Simulation summary

When a neutral Ag vacancy (site 2 of 2) in LiAg2BiCl6 (R3) (30-atom cell, from the pure elements) is calculated with rVV10 (remark: doubtful: it includes the strain energy of another functional's geometry), the energy of formation is 1.04 eV. When CaCo2P2 (100) (P4/nmm, tetragonal) (11.5 Å film) is calculated with SevenNet-l3i5 (machine-learned potential), the surface formation energy is 1.10 J/m^2. We ran BEEF-vdW on Co incorporated on the Pt sublattice in InPtZr (F-43m, cubic) (1 in 8) (remark: doubtful: the average over energy may be far from the value at the Fermi level itself, and can even change the other way) and found that its electronic density of states near the Fermi level (within about 0.4 eV) is 1.235 states/eV per atom. When the (001) facet of KMnO4 (potassium manganate(VII)) (Pnma, orthorhombic) (3.7 Å film) is calculated with PBEsol, the calculated minimum direct band gap is 2.272 eV. When a neutral C vacancy (site 1 of 2) in Ti5C3P2 (R-3m) (40-atom cell, from the pure elements) is calculated with PBEsol, the energy of formation is 2.31 eV. Measurements on GeSe (orthorhombic layered, Pnma) find an ionisation energy of 5.12 eV ((100) face, UPS). We ran PBEsol on the (100) facet of GeSe (germanium monoselenide) (Imm2, orthorhombic) (11.3 Å film) and found that its ionization energy is 5.09 eV. We ran r²SCAN on BPd2Pt6 (Fm-3m, cubic) and found that its cell parameter a is 8.066 Å. When CdMg2Se4Zn (010) (Cm, monoclinic) (4.2 Å film) is calculated with r²SCAN, the surface formation energy is 0.37 J/m^2. We ran PBEsol on As incorporated on the S sublattice in Hg4SSe3 (P3m1, trigonal) (1 in 4) and found that its substitution energy is 1.07 eV. When a neutral Ta monovacancy (site 1 of 2) in MoSe4Ta2Te2 (P3m1, trigonal) (36-atom cell, from the pure elements) is calculated with MACE-MPA-0 (machine-learned potential) (remark: doubtful: it includes the strain energy of another functional's geometry), the energy of formation is 3.71 eV. When Ti incorporated on the In sublattice in AsHgInSe (R3m, rhombohedral) (1 in 7) is calculated with PBEsol, the substitution energy is 0.08 eV. We ran HSE06 on CsIO6Ti (11-20) (P312, trigonal) (10.4 Å film) and found that its calculated bandgap is 3.93 eV. When a neutral Ge monovacancy in Ge2Li4N6Sr3 (C2/m, monoclinic) (45-atom cell, from the pure elements) is calculated with PBEsol, the energy of formation is 7.44 eV. When I incorporated on the Te sublattice in KTe2Tl (I4/mcm, tetragonal) (1 in 16) is calculated with HSE06, the calculated widest band gap in the vicinity of the Fermi level is 0.647 eV and the calculated occupied-unoccupied gap is 0.000 eV. When the (101) surface of Hg2SiTe4 (I-42m) (16.7 Å film) is calculated with r2SCAN+rVV10+SOC (remark: doubtful: it includes the strain energy of another functional's geometry), the surface formation energy is 0.26 J/m^2. When P incorporated on the S sublattice in In6SSe5 (P3m1, trigonal) (1 in 4) is calculated with r2SCAN+D3(BJ), the substitution energy is 1.99 eV. Experimentally, undoped AgGaS2 (I-42d) has a band gap of 2.7 eV (77 K, photoluminescence excitation). We ran HSE06 on B incorporated on the Ga sublattice in chalcopyrite silver thiogallate (I-42d, tetragonal) (1 in 8) and found that its calculated widest band gap in the vicinity of the Fermi level is 2.390 eV and its calculated occupied-unoccupied gap is 2.390 eV. When a two-dimensional crystal of CrHfS2Te2 (P2/m, monoclinic) (1 layer) is calculated with r2SCAN+rVV10 (remark: doubtful: it includes the strain energy of another functional's geometry), the enthalpy of formation is -0.86 eV atom⁻¹. We ran r²SCAN on Fe3Ti2Zr (110) (P4/mmm, tetragonal) (4.2 Å film) (remark: doubtful) and found that its magnetic moment is 0.45 μB per atom. When Cl incorporated on the As sublattice in chalcopyrite zinc germanium arsenide (1 in 16) is calculated with PBEsol (remark: doubtful), the net spin magnetisation per cell is 0.102 μB and the maximum local spin moment is 0.013 μB. We ran PBEsol on a (100) surface slab of Ir2La5Zn5 (about 12 Å thick (on the ordered crystal's own axes)) and found that its WF is 2.71 eV. When Ca4La (11-20) (R-3m, rhombohedral) (7.6 Å film) is calculated with r²SCAN, the surface formation energy is 0.60 J/m^2. We ran r²SCAN on Nb3Pt2V3 (10-10) (R32, rhombohedral) (10.1 Å film) and found that its nearest-neighbor distance averaged over all atoms is 2.526 Å, its slab thickness between the outermost nuclei is 8.847 Å and its minimum distance between any two atoms is 2.408 Å. When Ti incorporated on the Hf sublattice in HfNi2Si2 (P4/nmm, tetragonal) (1 in 8) is calculated with r²SCAN, the electronic density of states near the Fermi level (within about 0.4 eV) is 0.436 states/eV per atom.